Ge3S4Te2 in P3m1, No. 156, under biaxial strain of +1% in the (0001) plane | rev-vdW-DF2 | average volume per atom 22.6 Å³ per atom
gray As in R-3m, +2.4% biaxial strain in the (0001) plane | LDA | average volume per atom 20.9 Å³ per atom [lab value: unstrained As (R-3m): volume = 21.30 Å³/atom (4 K, diffraction)]
Na3BrI2 in P1, No. 1, P1 atomic arrangement with 50% mixed pairs | MACE-MPA-0 (machine-learned potential) | average volume per atom 42.5 Å³ per atom
SeO2 (selenious anhydride) in Pmc21, No. 26, at a pressure of 2 GPa | rev-vdW-DF2 | average volume per atom 13.3 Å³ per atom [lab value: SeO2 (P42/mbc) at ambient pressure: volume = 14.75 Å³/atom (286 K, diffraction)]
Pb3MgS4 in Cmmm, No. 65 | MACE-MPA-0 (machine-learned potential) | average volume per atom 25.0 Å³ per atom
NaKMg2BiSb in Aem2, No. 39 | PET-MAD-S 1.6 (machine-learned potential) | average volume per atom 30.5 Å³ per atom
Pb2Zn6Se4Te3S in Fmm2, No. 42 | r2SCAN | average volume per atom 27.8 Å³ per atom
Na2YBiTe4 in P2/m | MACE-MPA-0 (machine-learned potential) | average volume per atom 33.0 Å³ per atom